Simulation summary

When CoNiSi4 (R-3m) (+1.5% uniaxial strain along [0001]) is calculated with PET-OMat-S (machine-learned potential), the volume per atom is 13.0 Å³/atom. When KTi2TaO6 (P4mm) is calculated with PET-OMat-S (machine-learned potential) (remark: not the ground state), the volume per atom is 14.3 Å³/atom. We ran PET-OMat-S (machine-learned potential) on SnGeSi6 (#111) (ε_[110] = +1.5%, uniaxial) and found that its volume per atom is 22.6 Å³/atom. When PZT 50/50 (Pb2ZrTiO6) (#123) (at p = 7.5 GPa) is calculated with DFT-LDA, the volume per atom is 12.4 Å³/atom. We ran PET-MAD-S 1.6 (machine-learned potential) on Ta3SbO10 (#99) and found that its volume per atom is 18.5 Å³/atom. When NbWAl6 (#123) (at p = 16 GPa) is calculated with rev-vdW-DF2, the volume per atom is 14.1 Å³/atom. We ran MACE-MPA-0 (machine-learned potential) on Y2InGaO6 (#187) (ε_[11-20] = +1%, uniaxial) and found that its volume per atom is 13.8 Å³/atom. We ran GGA-PBE on Sr3FeMoO7 (I4mm) (remark: doubtful) and found that its volume per atom is 13.5 Å³/atom. We ran SevenNet-0 (machine-learned potential) on WMoO6 (#103) (at p = 7.5 GPa) and found that its volume per atom is 13.1 Å³/atom. We ran GGA-PBE on Na2Au (#140) and found that its volume per atom is 25.8 Å³/atom. Experimentally, Na2Au (I4/mcm) has a volume of 25.31 Å³/atom (diffraction). When WZ indium phosphide is calculated with vdW-DF-C09, the volume per atom is 26.0 Å³/atom. As measured, InP (F-43m) has a volume of 25.41 Å³/atom (diffraction). When dibarium silicide (Ba2Si) (#225) is calculated with rSCAN, the volume per atom is 43.1 Å³/atom. When FeB-type TiSi (Pnma) is calculated with PBE+rVV10L, the volume per atom is 14.8 Å³/atom. We ran DFT-LDA on silica (SiO2) (#180) and found that its volume per atom is 13.4 Å³/atom. Measurements on it find a volume of 13.23 Å³/atom (diffraction). We ran GGA-PBEsol on TlInSeTe (#46) and found that its volume per atom is 29.2 Å³/atom. We ran GGA-PBE on rhodium silicide (RhSi) (#14) (ε_[001] = -1.2%, uniaxial) and found that its volume per atom is 13.5 Å³/atom. Experimentally, unstrained RhSi (P21/c) has a volume of 13.04 Å³/atom (diffraction). We ran PBE+U on KV2InF10 (#51) and found that its volume per atom is 13.9 Å³/atom. We ran PET-OMAD-S (machine-learned potential) on ZnSnN2 (F-43m) and found that its volume per atom is 13.5 Å³/atom. When Pb2NI (R-3m) is calculated with GGA-PBE, the volume per atom is 26.7 Å³/atom. We ran GGA-PBEsol on MnNbO4 (Cmmm) (remark: not the ground state) and found that its volume per atom is 11.1 Å³/atom. We ran PET-MAD-S 1.6 (machine-learned potential) on calcium metaplumbate (CaPbO3) (#221) and found that its volume per atom is 14.8 Å³/atom. We ran GGA-PBEsol on GaAl2P3 (#21) ((010) biaxial strain, ε = -3%) and found that its volume per atom is 19.7 Å³/atom. When TiNbSi2 (#25) is calculated with GGA-PBEsol, the volume per atom is 14.9 Å³/atom. When IrCoNi2Si4 (#6) ((001) biaxial strain, ε = -2.4%) is calculated with GGA-PBE, the volume per atom is 12.4 Å³/atom. We ran GGA-PBEsol on NiRu (P4/mmm) and found that its volume per atom is 11.9 Å³/atom. When Mg2TiB6 (#65) is calculated with GGA-PBEsol, the volume per atom is 9.0 Å³/atom. When GaAlSb2 (#115) is calculated with GGA-PBE, the volume per atom is 30.1 Å³/atom. We ran PET-OMAD-S+D3(BJ) (machine-learned potential) on barium chloride (BaCl2) (#164) and found that its volume per atom is 34.9 Å³/atom. Experimentally, BaCl2 (Fm-3m) has a volume of 32.95 Å³/atom (diffraction). When TaWSe2Te2 (P-6m2) (at 2 GPa) is calculated with rev-vdW-DF2, the volume per atom is 22.6 Å³/atom. When RuGeS4 (#65) (at p = 2.5 GPa) is calculated with GGA-PBEsol, the volume per atom is 17.6 Å³/atom. When GaY2BN4 (#156) is calculated with PET-OMAD-S (machine-learned potential), the volume per atom is 13.3 Å³/atom. When Hg2NaAlAs2 (#72) is calculated with MACE-MPA-0 (machine-learned potential), the volume per atom is 26.0 Å³/atom.